First-principles data

When NaH4GaO4 (P2/m) is calculated with PBE+D3(BJ) (remark: doubtful), the hole eff. mass (directional harmonic avg.) is 1.484 mₑ.

We ran PBEsol on a sheet of WMoO6 (-2% biaxial strain in its plane) (remark: doubtful) and found that its electron affinity is 7.93 eV.

We ran PBE on Al6N5P (Cm) (-3% (001) biaxial strain) and found that its lattice parameter a is 11.62 Å, its unit-cell parameter b is 3.143 Å, its lattice parameter c is 7.836 Å, its mass density is 3.144 g/cm3, its mean nearest-neighbor separation is 1.923 Å and its minimum first-shell distance around P is 2.172 Å.

We ran r2SCAN on 2H-Ag and found that its mass density is 10.32 g/cm3, its mean nearest-neighbor separation is 2.903 Å, its lattice parameter a is 2.909 Å, its lattice parameter c is 4.736 Å and its shortest distance between silver and a neighbouring atom is 2.903 Å. In experiments on it, a = 2.93, c = 4.79 Å (diffraction). In experiments on Ag (Fm-3m), the density is 10.5 g/cm³ (bulk).